1. KAgIn in P21/m: r2SCAN volume per atom 32.4 Å³ per atom
2. Cs3GeTe3 in C2/c, (110) surface: r2SCAN+rVV10 surface energy per unit area 0.32 J/m2
3. V₃AsTe₃ in P6₃/m, hexagonal: r2SCAN crystallographic density Dx 5.96 g cm⁻³, signed distance to the hull of all other phases (positive above) 38 meV per atom, atomisation energy per atom 3.95 eV per atom
4. Sc₄C₂Se in R3̄m, rhombohedral: r2SCAN (remark: the magnetic order is undecided) net magnetic moment μ 0.05 Bohr magnetons per atom
5. Ba2ZnS3 in Pnma: r2SCAN crystallographic density Dx 4.49 g cm⁻³, signed distance to the hull of all other phases (positive above) -15 meV per atom, atomisation energy per atom 4.35 eV per atom [experiment: density = 4.5 g/cm³ (orthorhombic, experimental)]
6. Ag₈WSb₇S₈ in Cm, monoclinic: r2SCAN+rVV10 crystallographic density Dx 5.71 g cm⁻³, signed distance to the hull of all other phases (positive above) 284 meV per atom, atomisation energy per atom 3.21 eV per atom
7. LiSr₄B₃N₆ in Im3̄m, cubic: HSE06 calculated direct band gap 4.16 eV
8. CdCl₂ in R3̄m, rhombohedral: HSE06 calculated direct band gap 5.13 eV [experiment: band gap = 6.4 eV (single crystal, near-normal-incidence reflectance)]